Experiment gives MgZn2O3 (alloy, P63mc) a band gap of 3.99 eV (film, optical transmission). At the HSE06 level, Ag_{Zn} (site 3 of 3) in MgZn2O3 (Pmm2, orthorhombic) (12.5% Ag doping) shows a computed width of the largest electronic gap close to EF of 1.889 eV, a computed E_gap (HOMO-LUMO) of 0.000 eV, a total spin magnetic moment of the cell of 0.999 μ_B and a largest local spin magnetic moment μ_spin of 0.283 μ_B.
At the GGA-PBEsol level, neutral Al_{S} (next to 1 Al and 3 Ga) in GaAlS3 (P-1, triclinic) (cell size N_atoms = 30) shows a computed width of the largest electronic gap close to EF of 0.543 eV and a computed E_gap (HOMO-LUMO) of 0.000 eV.
At the HSE06+D3(BJ) level, neutral V_{O} (3-fold site) in ordered H2Cd0.5Zn0.5O2 (P2/m, monoclinic) (cell size N_atoms = 30) shows a computed width of the largest electronic gap close to EF of 4.403 eV and a computed E_gap (HOMO-LUMO) of 4.403 eV.
At the r²SCAN+D3(BJ)-ATM level, HfSF2 (P4/mmm, tetragonal) shows a computed width of the largest electronic gap close to EF of 1.924 eV and a computed E_gap (HOMO-LUMO) of 1.924 eV.